DFT-PBEsol gives trigonal Ru₂PtNi (P3m1, No. 156) a volume of 13 Å3/atom.

When AlN (P63mc) is measured, the volume is 10.43 Å³/atom (diffraction). WC predicts that wurtzite AlN has a volume of 11 Å3/atom.